Simulation summary

Sc3Fe2Si3 (Cmcm), applied [100]–[010] shear of +3.38% by DFT-PBE → DOS within ~0.4 eV of E_F 0.628 states/eV per atom
RbAu3Se2 (P-3m1) by PBEsol+D3(BJ) → atomic volume 25 Å³ per atom [expt.: volume = 28.17 Å³/atom (diffraction)]
SnGe4SiN8 (R3m) by DFT-PBEsol → shear sound speed (polycrystalline) 4.800 km/s, θ_D from elastic constants 730.0 K
CsCl-type CaTl (Pm-3m) by PBE+D3(BJ) → DOS within ~0.2 eV of E_F 0.483 states/eV per atom, ⟨v_F⟩ 9.309 10⁵ m/s
HfTi2IrSi4 (Pm) by MACE-MPA-0 (machine-learned potential) → bulk modulus K 134 GPa
K2ClBr (R-3m), +0.5% (0001) biaxial strain by AM05 → electron effective mass 0.42 m_e
NbWS2Te2 (P3m1), +2.4% uniaxial strain along [1-100] by PBE+D3(BJ) → ⟨ε_⊥⟩ -0.453 %
indium orthovanadate (InVO4) (Cmmm), external pressure of 15 GPa by DFT-PBE → calculated min. direct gap 0.748 eV
rutile tungsten(IV) oxide, -1.2% (001) biaxial strain by DFT-PBE → DOS within ~0.2 eV of E_F 0.265 states/eV per atom, energy relative to the unstrained structure 6.764 meV per atom, half-trace of the in-plane stress tensor (compression negative) -7.950 GPa
V2AgF8 (P21/c) by DFT (r2SCAN) → total magnetic moment per atom 0.3 μB/atom
Cu2InGaTe4 (I-4), [001] axis strained uniaxially by -1.5% by PBE0 → calculated energy gap 1.8 eV [expt.: Cu2InGaTe4 (alloy, I-42d): band gap = 1.27 eV (film, optical absorption)]
Ba3MgV2O9 (P-3m1) by PBE+U → atomic volume 13 Å³ per atom
ZrV3N4 (Cmmm) by PET-OMat-S (machine-learned potential) (remark: not the ground state) → heat of formation -1.2 eV atom⁻¹
germanium(II) sulfide (GeS) (R3m) by DFT-PBE → mass density 4.140 g/cc, average distance from each atom to its closest neighbor 2.554 Å, unit-cell edge length a 3.809 Å, ⟨d_NN⟩ (S site, 3-fold coordination) 2.554 Å [expt.: GeS (amorphous): density = 3.31 g/cm³ (freshly precipitated powder)]
NaMgBO3 (C2/c) by DFT (LDA) → electron effective mass 0.46 m_e
Ba3SrTa2O9 (P-3m1), +0.8% (11-20) biaxial strain by DFT-PBEsol (remark: doubtful) → m_h* (harmonic average over directions) 1.764 m_e
palladium ditelluride (PdTe2) (P-3m1), external pressure of 3 GPa by optB88-vdW → DOS within ~0.2 eV of E_F 0.525 states/eV per atom
Pb2HfTiO6 (Imm2) by DFT-PBE → heat of formation -2.4 eV atom⁻¹
half-Heusler ZrCoBi, [001] axis strained uniaxially by -0.5% by DFT-PBE → calculated min. direct gap 1.746 eV
caesium silver antimony iodide (Cs2AgSbI6) (P4/mmm), [110] axis strained uniaxially by -2.25% by PW91 → calculated energy gap 0.0 eV
B2AsSb (P3m1), -0.8% (0001) biaxial strain by PW91 (remark: without LO-TO splitting) → maximum zone-center phonon frequency (no LO-TO splitting) 653 cm⁻¹
AgIn (P-6m2), -2% biaxial strain in the (11-20) plane by r2SCAN+rVV10 → DOS within ~0.2 eV of E_F 0.274 states/eV per atom, ⟨v_F⟩ 11.53 10⁵ m/s
NiAs-type CrSb (P63/mmc) by DFT (LDA) → total magnetic moment per atom 1.2 μB/atom
VFeSb (F-43m) by DFT-PBE → wavenumber of the lowest-lying optical phonon at the Brillouin zone centre (negative if imaginary) 213.4 cm⁻¹